{"formula": "cobalt monoboride", "sg": "Pnma", "case": "(001) in-plane biaxial strain of -1.6%", "xc": "rev-vdW-DF2", "volume [Å³ per atom]": 7.5, "experiment": "unstrained CoB (Pnma): volume 7.86 Å³/atom (diffraction)"}
{"formula": "Ta3NbN4", "sg": "P-6m2", "xc": "SCAN", "remark": "doubtful: it includes the strain energy of another functional's geometry", "enthalpy of formation [eV atom⁻¹]": -1.28}
{"formula": "CdZnSSe", "sg": "P3m1", "case": "(0001) in-plane biaxial strain of -1.6%", "xc": "Stillinger-Weber (force field)", "volume [Å³ per atom]": 23.3}
{"formula": "Si5Ge3Sn2", "sg": "R3m", "xc": "r2SCAN+rVV10+SOC", "calculated band gap [eV]": 0.00}
{"formula": "NbV2Si6", "sg": "C222", "xc": "GGA-PBEsol", "elastic Debye temperature θ_D [K]": 754.4}
{"formula": "SrPt3Ga2", "sg": "P6/mmm", "xc": "PBEsol+SOC", "density of states within about 0.2 eV of the Fermi energy [states/eV per atom]": 0.255}
{"formula": "TiV3C4", "sg": "Pmm2", "xc": "GGA-PBEsol", "softest optical mode frequency at q = 0 (negative if unstable) [cm⁻¹]": 130.6}
{"formula": "InAlN2", "sg": "P3m1", "case": "P = 5 GPa", "xc": "PET-OMAD-S (machine-learned potential)", "volume [Å³ per atom]": 12.5}
{"formula": "Ta9Sn2Pb", "sg": "C2/m", "xc": "r²SCAN", "enthalpy of formation [eV atom⁻¹]": 0.07}
{"formula": "NbWSiC3", "sg": "P3m1", "case": "(10-10) in-plane biaxial strain of -1.6%", "xc": "PBEsol+DMFT", "largest persistent d-electron local moment in the paramagnet [μ_B]": 0.089, "maximum equal-time d-shell moment [μ_B]": 1.620, "quasi-particle mass in units of the bare band mass": 1.030}
{"formula": "ScInN2", "sg": "P4/nmm", "case": "(001) in-plane biaxial strain of -0.75%", "xc": "GGA-PBEsol", "volume [Å³ per atom]": 11.7}
{"formula": "Ag2In", "sg": "C2/c", "xc": "MS0", "density of states within about 0.4 eV of the Fermi energy [states/eV per atom]": 0.268}
{"formula": "IrNiCu4", "sg": "P4/mmm", "xc": "GGA-PBEsol", "remark": "without LO-TO splitting", "top zone-centre optical mode [cm⁻¹]": 274}
{"formula": "TiNbMoN3", "sg": "Cm", "xc": "GGA-PBEsol", "average nearest-neighbor distance at the 6-coordinate Mo site [Å]": 2.158}
{"formula": "TaNi2In", "sg": "Fm-3m", "xc": "PET-OMat-S (machine-learned potential)", "G_VRH [GPa]": 54.02, "isotropic Young's modulus in the Voigt–Reuss–Hill (VRH) scheme [GPa]": 147.3, "stiffness matrix element C11 [GPa]": 214.3, "stiffness matrix element C12 [GPa]": 161.4, "stiffness matrix element C44 [GPa]": 86.87, "Hill-averaged Poisson ratio": 0.363}
{"formula": "InGa2As3", "sg": "Imm2", "xc": "HSE", "calculated lowest direct bandgap [eV]": 0.718}
{"formula": "Pd3Cd", "sg": "Pm-3m", "xc": "rev-vdW-DF2", "volume [Å³ per atom]": 16.1}
{"formula": "BaSe2S", "sg": "P-421m", "case": "[100] axis strained uniaxially by -1%", "xc": "GGA-PBEsol", "remark": "without LO-TO splitting", "top zone-centre optical mode [cm⁻¹]": 353}
{"formula": "HfZrTiS6", "sg": "Cm", "case": "[010] axis strained uniaxially by +1.2%", "xc": "rVV10", "softest optical mode frequency at q = 0 (negative if unstable) [cm⁻¹]": -78.74}
{"formula": "ZrGe2O6", "sg": "P-31m", "xc": "GGA-PBEsol", "bulk modulus K [GPa]": 225}
{"formula": "Hg2Br3I", "sg": "Cm", "case": "P = 2 GPa", "xc": "r2SCAN+D3(BJ)", "volume [Å³ per atom]": 30.2}
{"formula": "MgHgGe2As4", "sg": "I-4", "case": "[001] axis strained uniaxially by -2.4%", "xc": "r²SCAN", "a [Å]": 6.014, "c-axis lattice parameter [Å]": 10.97, "density ρ [g/cm^3]": 5.608, "⟨d_NN⟩ [Å]": 2.484, "smallest first-neighbour distance of arsenic [Å]": 2.435, "longest As–neighbour distance in the first coordination sphere [Å]": 2.657}
{"formula": "RbKZn2As2", "sg": "P-3m1", "xc": "GGA-PBEsol", "directional harmonic mean hole mass ⟨1/m_h*⟩⁻¹ [m₀]": 0.073, "G_VRH [GPa]": 24.15, "isotropic Young's modulus in the Voigt–Reuss–Hill (VRH) scheme [GPa]": 58.84, "stiffness matrix element C11 [GPa]": 101.9, "stiffness matrix element C12 [GPa]": 30.15}
{"formula": "titanium orthosilicate", "sg": "I-4", "xc": "LDA", "remark": "doubtful", "electron band mass [m₀]": 3.41}